Computed values

Formula	Symmetry	System	lab value	Theory	Result
WMo	Imma	-	-	r2SCAN meta-GGA	electronic density of states near the Fermi level (within about 0.2 eV) 0.482 states/eV per atom; mean carrier speed at the Fermi energy 7.624 10⁵ m/s
YTi2Pb2Sb	P4mm	at 2 GPa	-	r2SCAN meta-GGA	electronic density of states near the Fermi level (within about 0.2 eV) 0.814 states/eV per atom
CaHfFe4	F-43m	-	-	rev-vdW-DF2	electronic density of states near the Fermi level (within about 0.2 eV) 0.804 states/eV per atom; spin polarisation in the vicinity of the Fermi level 17.31 %; largest single-site spin moment (m_max) 1.562 Bohr magnetons
YCuZn	Imm2	-	-	DFT (PBE)	electronic density of states near the Fermi level (within about 0.2 eV) 0.810 states/eV per atom
Cu2NiSn	Pmmn	+4.5% biaxial strain in the (001) plane	-	DFT (PBEsol)	electronic density of states near the Fermi level (within about 0.2 eV) 0.430 states/eV per atom; energy relative to the unstrained structure 30.05 meV/atom; mean in-plane stress σ_∥ (positive = tensile) 7.321 GPa
La2Co3	Cmce	+2.4% uniaxial strain along [001], other dimensions held	unstrained La2Co3 (Cmce): ordered moment 0.35 μB (powder, for Co, neutron diffraction)	r²SCAN+rVV10	electronic density of states near the Fermi level (within about 0.2 eV) 0.896 states/eV per atom; spin polarisation in the vicinity of the Fermi level -27.65 %; largest single-site spin moment (m_max) 1.351 Bohr magnetons
Ir4GeSi	P-6m2	-	-	DFT (PBE)	electronic density of states near the Fermi level (within about 0.2 eV) 0.511 states/eV per atom
D019 Fe3Sn	P63/mmc	in the ferromagnetic phase	Fe3Sn (D0_19, P63/mmc): ordered moment 2.27 μB (for Fe, 77 K)	DFT (PBEsol)	electronic density of states near the Fermi level (within about 0.2 eV) 0.647 states/eV per atom; spin polarisation in the vicinity of the Fermi level -2.91 %; largest single-site spin moment (m_max) 2.348 Bohr magnetons